1. zircon-type ScAsO4 (space group I41/amd): DFT (r2SCAN) unit-cell parameter a 6.744 angstrom, c lattice constant 6.144 angstrom; vs experimental value: a = 6.72, c = 6.112 Å (zircon type)
2. cubic Ni3Si (space group Pm-3m), point defect Be_Ni, 1 out of 24: DFT (r2SCAN) unit-cell parameter a 3.458 angstrom, average distance from the dopant site to its 12 nearest neighbors 2.419 angstrom, relative change in volume per atom -0.591 %
3. PNF2 (space group Cmc21): rVV10 unit-cell parameter a 8.458 angstrom, b-axis lattice constant 5.206 angstrom, c lattice constant 4.964 angstrom; vs experimental value: a = 8.69, b = 5.38, c = 4.86 Å (diffraction, on the paper's own axes)
4. hexagonal LaInO3 (space group P63/mmc): hybrid DFT (HSE06) unit-cell parameter a 3.825 angstrom, c lattice constant 12.32 angstrom, volumetric mass density 6.421 g/cm³, average nearest-neighbor distance ⟨d_NN⟩ 2.169 angstrom, min. internuclear distance 2.069 angstrom
5. La2Cu4ZnSi3 (space group C222), Al substituting for Si (4-fold site), 1 in 9: DFT (r2SCAN) unit-cell parameter a 5.912 angstrom, b-axis lattice constant 5.916 angstrom, c lattice constant 9.940 angstrom, average distance from the dopant site to its 4 nearest neighbors 2.527 angstrom, relative change in volume per atom 0.807 %
6. monoclinic Ba2BiSbO6: hybrid DFT (HSE06) unit-cell parameter a 10.44 angstrom, b-axis lattice constant 6.030 angstrom, c lattice constant 6.078 angstrom, volumetric mass density 7.458 g/cm³, average nearest-neighbor distance ⟨d_NN⟩ 2.173 angstrom, angle between the a and c axes of the conventional cell 125.3 °
7. orthorhombic VAl4O7 (space group Cmcm), point defect Ta_V, 1 out of 4: DFT (r2SCAN) unit-cell parameter a 12.70 angstrom, b-axis lattice constant 7.223 angstrom, c lattice constant 5.985 angstrom, average distance from the dopant site to its 5 nearest neighbors 2.185 angstrom, relative change in volume per atom 0.312 %
8. Tl2ZrBr6, (001)-oriented film, thickness ≈ 12 Å, indices referred to the ordered cell: DFT-PBEsol unit-cell parameter a 7.329 angstrom, b-axis lattice constant 12.71 angstrom, average nearest-neighbor distance ⟨d_NN⟩ 2.748 angstrom, thickness between the outermost atoms 10.13 angstrom
9. orthorhombic BaSr3S4 (space group Cmmm): hybrid DFT (HSE06) unit-cell parameter a 8.679 angstrom, b-axis lattice constant 12.27 angstrom, c lattice constant 4.335 angstrom
10. triclinic AgIn2Se3I (space group P1): DFT-PBEsol unit-cell parameter a 4.143 angstrom, b-axis lattice constant 7.225 angstrom, c lattice constant 7.456 angstrom, volumetric mass density 5.529 g/cm³, average nearest-neighbor distance ⟨d_NN⟩ 2.605 angstrom, average distance from Ag to its 4 nearest neighbors 2.649 angstrom
11. D022 TaAl3 (space group I4/mmm), point defect Pt_Al (site 2 of 2), 1 out of 27: DFT (r2SCAN) unit-cell parameter a 3.823 angstrom, c lattice constant 8.582 angstrom, average distance from the dopant site to its 12 nearest neighbors 2.780 angstrom, relative change in volume per atom 0.217 %
12. rhombohedral Rb4CdBr6 (space group R-3c), point defect Ba_Rb (6-fold site), 1 out of 16: DFT (r2SCAN) unit-cell parameter a 13.19 angstrom, c lattice constant 16.25 angstrom, average distance from the dopant site to its 6 nearest neighbors 3.220 angstrom, relative change in volume per atom 0.604 %